Computed values

Compound  Symmetry  System  Method  Remark  Result  experiment
CrRuP  No. 189  -  PBE  -  formation enthalpy -0.46 eV/atom  -
Sc2OsSn  P4/mmm  -  r2SCAN  -  formation enthalpy -0.59 eV/atom  -
Ni2PdCl6  No. 11  -  PBE  -  calculated band gap 0.59 eV  -
La2Bi  I4/mmm  -  r2SCAN  -  cell volume per atom 34.5 A^3/atom  -
UPtSi  No. 62  -  PBE  -  largest local moment 1.78 μ_B; saturation magnetization 0.42 T; absolute spin polarisation at the Fermi level 86 %; ferromagnetic stabilization energy relative to the lowest competing magnetic order 8 meV per magnetic atom  UPtSi (alloy, Imma): ordered moment = 1.3 μB (for U, 1.5 K, neutron powder diffraction)
rocksalt TlBr  No. 225  -  r2SCAN  -  net spin moment 0.00 μB per atom  -
Ag2BaO2  I41/amd  -  PBE  -  net spin moment 0.00 μB per atom  -
KMn2HS2  No. 123  -  the learned potential PET-OMATPES, at its own relaxed structure and not DFT's  -  volume V from ML-potential-only geometry optimization 18.68 A^3/atom; MLIP formation energy of the MLIP-relaxed structure -0.900 eV/atom; energy above the hull after geometry optimization with a machine-learning force field alone 78 meV atom⁻¹  -
Cs6Cu3Cl10  No. 69  -  r²SCAN+rVV10  -  cell volume per atom 33.0 A^3/atom  -
Mn2FeZnC  No. 123  -  r2SCAN  -  calculated band gap 0.00 eV  -
Li2PtIn  No. 216  -  r2SCAN  -  elastic shear modulus 24 GPa; modulus of elasticity 66 GPa  -
LiCo2FeS4  No. 7  -  r2SCAN  -  net spin moment 0.12 μB per atom  -
LiEuF3  No. 221  -  the learned potential PET-OMATPES, at its own relaxed structure and not DFT's  -  volume V from ML-potential-only geometry optimization 11.02 A^3/atom; MLIP formation energy of the MLIP-relaxed structure -3.719 eV/atom; energy above the hull after geometry optimization with a machine-learning force field alone 31 meV atom⁻¹  -
Cs2Al2Sb2O7  No. 164  -  r2SCAN  -  mass per unit volume 4.59 g/cm3; decomposition energy ΔEd (compound minus competing phases) 51 meV atom⁻¹; cohesion energy 4.85 eV/atom  -
m-ZrO2  -  -  r²SCAN+rVV10  -  mass per unit volume 5.84 g/cm3; decomposition energy ΔEd (compound minus competing phases) -375 meV atom⁻¹; cohesion energy 7.69 eV/atom  density = 5.69 g/cm³ (baddeleyite, specific gravity of pigment), cohesive energy = 7.63 eV per atom (monoclinic, atomization enthalpy at 298 K, thermochemical cycle)
LaMg2RuO6  C2/m  -  r²SCAN+rVV10  -  mass per unit volume 4.85 g/cm3; decomposition energy ΔEd (compound minus competing phases) 86 meV atom⁻¹; cohesion energy 5.68 eV/atom  -
Co2CuBe3  No. 164  -  r2SCAN  -  elastic shear modulus 132 GPa; modulus of elasticity 324 GPa  -
Cr3NF5  No. 1  -  r²SCAN+U  the magnetic order is undecided  largest local moment 2.90 μ_B; saturation magnetization 0.00 T; ferromagnetic stabilization energy relative to the lowest competing magnetic order 0.0 meV per magnetic atom  -
RbLi3Br4  No. 186  -  r²SCAN+rVV10  -  mass per unit volume 2.91 g/cm3; decomposition energy ΔEd (compound minus competing phases) 89 meV atom⁻¹; cohesion energy 3.16 eV/atom  -
Mn2CrSi  Fm-3m  -  PBE  -  elastic shear modulus 117 GPa; modulus of elasticity 306 GPa  -
AgBiOSe  No. 129  -  vdW-DF-cx  -  formation enthalpy -0.69 eV/atom  -
Ba2ZnAs2  No. 72  gap: G0W0, wavelength: 589, thickness: 500  r²SCAN with independent particles and G0W0's gap  -  polarization anisotropy of the absorption onset 0.11 eV; optical absorption coefficient α at 589 nm 5.12 per μm; maximum theoretical power conversion efficiency (PCE) of a solar absorber layer 500 nm thick 25.7 %; ε∞ (IPA) 8.67  -
SrP  No. 189  -  r2SCAN  -  cell volume per atom 28.5 A^3/atom  volume = 28.14 Å³/atom (diffraction)
MgVO3  No. 8  -  r2SCAN  -  calculated band gap 0.22 eV  -
BaMg2Sn2  No. 129  -  PBE  -  net spin moment 0.00 μB per atom  -
Mn2Fe8Co7B2  No. 65  -  PBE  -  largest local moment 2.82 μ_B; saturation magnetization 2.11 T; absolute spin polarisation at the Fermi level 37 %; ferromagnetic stabilization energy relative to the lowest competing magnetic order 60 meV per magnetic atom  -
ZnRe2O8  No. 164  -  optB86b-vdW  -  formation enthalpy -1.69 eV/atom  -
La2MgAl3  No. 194  -  r2SCAN  -  cell volume per atom 23.6 A^3/atom  -
HgTaO3  No. 148  -  r²SCAN+U  -  calculated direct gap Eg^dir 3.30 eV  -
Hf2MnFe  No. 123  -  r2SCAN  -  largest local moment 2.92 μ_B; saturation magnetization 0.24 T; absolute spin polarisation at the Fermi level 46 %; ferromagnetic stabilization energy relative to the lowest competing magnetic order -6 meV per magnetic atom  -
Zr6RuSn2  No. 189  -  r2SCAN  -  net spin moment 0.00 μB per atom  -
Li5FeN2  No. 71  -  r2SCAN  -  largest local moment 2.48 μ_B; saturation magnetization 0.40 T; ferromagnetic stabilization energy relative to the lowest competing magnetic order 7.9 meV per magnetic atom  -